Formula & Symmetry & Case & Method & Remark & top zone-centre optical mode [cm^-1] & observed \\
\hline
tetragonal IrNiSi4 & P4/mmm, tetragonal & - & DFT-PBEsol & without LO-TO splitting & 428 & - \\
Sr3CaBr8 & I4/mmm & -1.5% uniaxial strain along [001] & PET-MAD-S 1.6 (machine-learned potential) & without LO-TO splitting & 164 & - \\
chalcopyrite magnesium silicon arsenide & - & - & DFT-PBEsol & without LO-TO splitting & 389 & - \\
Ba2YTaO6 & C2/m & - & MACE-MPA-0 (machine-learned potential) & without LO-TO splitting & 770 & - \\
cubic Cs2KAgF6 & Fm-3m, cubic & - & HSEsol & doubtful: the cells may be in different spin or electronic states, so their differences needn't come from the stated change; without LO-TO splitting & 495 & - \\
trigonal Sc2HfRh2 & P-3m1, trigonal & - & DFT-PBEsol & without LO-TO splitting & 241 & - \\
B19 TiAu martensite & - & +1% biaxial strain in the (001) plane & hybrid DFT (HSE06) & without LO-TO splitting & 223 & - \\
cubic Ba3ZnO & Pm-3m, cubic & - & AM05 & without LO-TO splitting & 141 & - \\
rhombohedral Cd4Zn3S6Se & R3m, rhombohedral & - & DFT (r2SCAN) & without LO-TO splitting & 334 & - \\
cubic MgGeF6 (magnesium hexafluorogermanate) & Fm-3m, cubic & on the lattice of MgTiF6 & SOGGA & without LO-TO splitting & 637 & - \\
trigonal Ge4PbC3 & P3m1, trigonal & on the lattice of Ge4SnC3 & DFT-PBEsol & without LO-TO splitting & 838 & - \\
tetragonal zirconia & - & +2% uniaxial strain along [001] & DFT (r2SCAN) & without LO-TO splitting & 644 & unstrained ZrO2 (tetragonal, P42/nmc): highest zone-centre phonon 648 cm⁻¹ (powder, Raman spectroscopy) \\